We ran MS2 on BaGaBi (P3m1) (remark: doubtful: the gap is so narrow that the bands may be crossed or inverted) and found that its computed minimum direct energy gap is 0.569 eV.
We ran B3PW91 on Ga6P2As3Sb (P-4m2) (+3% (001) biaxial strain, out-of-plane dimension fixed) and found that its computed minimum direct energy gap is 1.155 eV.
When CsRbLi4BiSb (Pmm2) (at 2 GPa) is calculated with MN15, the computed minimum direct energy gap is 2.068 eV.
When rock-salt NaBr (+2% uniaxial deformation along [110]) is calculated with GW (G₀W₀@PBE), the computed minimum direct energy gap is 6.664 eV. When unstrained NaBr (rock-salt, Fm-3m) is measured, the band gap is 7.5 eV (approximate).
When KNa2Au3SbP (R3m) (+0.8% (0001) biaxial strain) is calculated with rev-vdW-DF2, the computed minimum direct energy gap is 0.488 eV.
When Rb3K3TeS2Se3 (R3) (-0.75% uniaxial deformation along [1-100]) is calculated with GLLB-SC, the computed minimum direct energy gap is 2.491 eV.
We ran PBEsol on anatase-type ZrO2 (+2.4% (110) biaxial strain) and found that its computed minimum direct energy gap is 4.025 eV. When unstrained ZrO2 (monoclinic, P21/c) is measured, the smallest direct gap is 5.3 eV (electron energy loss spectroscopy).
We ran r2SCAN on LiAgGa2S4 (I-4) (same cell size and shape as LiAgGa2Se4) and found that its computed minimum direct energy gap is 1.987 eV.
When MgHg4Se2Te3 (I-4m2) is calculated with HISS, the computed minimum direct energy gap is 0.567 eV.
When Hf2SnS3Se3 (P3m1) (-3% biaxial strain in the (0001) plane) is calculated with B3LYP+SOC, the computed minimum direct energy gap is 1.903 eV.
When KMg2Cd2As3 (R-3m) is calculated with HSE06, the computed minimum direct energy gap is 0.889 eV.
When Cs2Na2ZrS3Se (P1) is calculated with AM05, the computed minimum direct energy gap is 3.170 eV.
We ran HSE06 on SrCO3 (Imm2) (same cell size and shape as BaCO3) and found that its computed minimum direct energy gap is 5.853 eV.
We ran DD-r²SCANH on Ag2SnGeBr6 (R3) (-4.5% uniaxial strain along [0001]) and found that its computed minimum direct energy gap is 4.393 eV.
When LiSrP (P4/nmm) is calculated with HISS+SOC, the computed minimum direct energy gap is 1.807 eV, the hole conductivity effective mass (directional harmonic mean) is 0.387 m0, the G_VRH is 35.04 GPa, the Young's modulus E in the Hill approximation is 84.80 GPa, the single-crystal elastic constant C11 is 104.9 GPa and the single-crystal elastic constant C12 is 19.82 GPa.
When Pb2CdI6 (P-31m) is calculated with DSH, the computed minimum direct energy gap is 3.857 eV.